DFT results

- Mo2RuIr5Al4 (space group I4/mmm): DFT-r2SCAN (remark: without LO-TO splitting) top optical phonon 398 cm⁻¹
- ordered Ga0.75Al0.25Sb0.25As0.75 (space group Amm2, No. 38): evGW@r2SCAN calculated band gap 0.86 eV
- ordered HgSn0.5Ge0.5P2 (space group I-4, No. 82): r2SCANh volume 23.7 Å³ per atom
- praseodymium cobalt copper boride (Pr2Co3CuB4) (space group C222, No. 21): PET-OMat-S (machine-learned potential) energy of formation -0.34 eV per atom
- rubidium iridium oxide (Rb4IrO4) (space group C2/m, No. 12): DFT-r2SCAN (remark: without LO-TO splitting) top optical phonon 704 cm⁻¹
- Ba2CaO3 (space group C2/c), +3.6% shear strain between [001] and [010]: r2SCAN+D4 static permittivity 22.9
- Pt-Au-Cu compound PtAu2Cu9 (space group P-3m1, No. 164): optPBE-vdW density of states within about 0.4 eV of the Fermi level 0.280 states/eV per atom
- ordered In0.5Ga0.5P0.5Sb0.5 (space group P3m1, No. 156), biaxially strained by -1% in the (0001) plane: DFT-r2SCAN lowest optical phonon at the zone centre (negative if imaginary) 41.10 cm⁻¹
- TaRuVN3 (space group P3): PET-OMat-S (machine-learned potential) energy of formation -0.54 eV per atom
- iron platinum antimonide (FePt2Sb) (space group I4/mmm, No. 139): DFT-PBEsol bulk modulus 180 GPa
- B2 N1 P1 (space group P-4m2, No. 115), biaxially strained by -1% in the (001) plane: B3LYP calculated smallest direct gap 2.180 eV
- Zr2RuHg (space group P4/mmm): DFT-r2SCAN energy of formation -0.43 eV per atom
- francium silver fluoride (FrAgF5) (space group C2/m, No. 12), biaxially strained by -1% in the (010) plane: DFT-HSE06 density of states within about 0.2 eV of the Fermi level 0.060 states/eV per atom
- WSSe (space group P-6m2): SevenNet-0+D3(BJ) (machine-learned potential) lowest optical phonon at the zone centre (negative if imaginary) 16.40 cm⁻¹
- ordered Si0.25Ge0.75 (space group R3m, No. 160), biaxially strained by +3% in the (0001) plane, cell otherwise fixed: DFT-r2SCAN mean distance to the nearest neighbour 2.449 Å, shortest distance from Ge to its first shell of neighbours 2.418 Å, longest distance from Ge to its first shell of neighbours 2.495 Å
- calcium yttrium silver telluride (CaYAgTe3) (space group Cmcm, No. 63): TASK calculated smallest direct gap 1.820 eV
- α-Ta2C (space group P-3m1), +1.6% biaxial strain in the (11-20) plane: SCAN+rVV10 volume 13.9 Å³ per atom [experiment: unstrained Ta2C (P-3m1): volume = 13.77 Å³/atom (293 K, diffraction)]
- As1 Lu1 O1 Zn1 (space group P4/nmm, No. 129): DFT-PBEsol (remark: doubtful) static permittivity 27.7
- lithium beryllium arsenide (LiBeAs) (space group P-6m2, No. 187): DFT-r2SCAN density 3.530 g/cm³, mean distance to the nearest neighbour 2.454 Å, lattice constant a 3.971 Å, lattice constant c 3.131 Å, mean distance from the Be site to its 12 nearest neighbours 2.776 Å [experiment: LiBeAs (ZrSiS type, P4/nmm): density = 3.41 g/cm³ (single crystal)]
- Rb-Ag-Bi compound Rb2AgBi (space group Cmcm, No. 63): DFT-HSE06 volume 40.6 Å³ per atom
- 2H-MoTe2, +2.4% [11-20]/[0001] shear strain: rVV10 lowest optical phonon at the zone centre (negative if imaginary) 21.51 cm⁻¹
- ordered BeTe0.5S0.5 (space group P2/m, No. 10): MACE-MPA-0+D3(BJ) (machine-learned potential) volume 19.0 Å³ per atom
- MgHgZn2Te4 (space group P3m1), -2% biaxial strain in the (0001) plane: DFT-PBEsol volume 30.0 Å³ per atom
- Cl3 Cs2 I1 Pb1 (space group I4mm, No. 107): DFT-r2SCAN mean electronic relative permittivity 3.128, long-wavelength refractive index (mean over directions) 1.769
- strontium tin oxide (SrSnO3) (space group Imma, No. 74): r2SCAN+D3(BJ)-ATM volume 13.2 Å³ per atom [experiment: SrSnO3 (Pnma): volume = 13.07 Å³/atom (diffraction)]
- MoRu3 (space group P63/mmc): DFT-r2SCAN density 11.86 g/cm³, mean distance to the nearest neighbour 2.676 Å, lattice constant a 5.462 Å, lattice constant c 4.326 Å, mean distance from the Mo site to its 12 nearest neighbours 2.704 Å
- Ti-Mn-Pb compound TiMnPb (space group P63/mmc, No. 194): DFT-r2SCAN (remark: doubtful) density 9.089 g/cm³, mean distance to the nearest neighbour 2.796 Å, lattice constant a 4.706 Å, lattice constant c 5.906 Å, mean distance from the Ti site to its 14 nearest neighbours 3.072 Å
- ordered Mg0.5Cd0.5Te (space group P-4m2, No. 115), at 1 gigapascals: DFT-r2SCAN lattice constant a 4.575 Å, lattice constant c 6.429 Å, density 4.837 g/cm³, mean distance to the nearest neighbour 2.784 Å, shortest distance from Mg to its first shell of neighbours 2.771 Å, longest distance from Mg to its first shell of neighbours 2.771 Å
- Cs1 N2 P1 (space group Fd-3m, No. 227): PET-OMat-S (machine-learned potential) bulk modulus 167 GPa
- ordered MgHf0.5Ti0.5N2 (space group P2/m, No. 10): DFT-r2SCAN (remark: doubtful) mean electron mass 0.44 electron masses
- ZrSn2S5Se (space group Cm): optB86b-vdW calculated band gap 0.39 eV
- niobium tin platinum sulfide (NbSn2PtS8) (space group P2/m, No. 10): rVV10 bulk modulus 39 GPa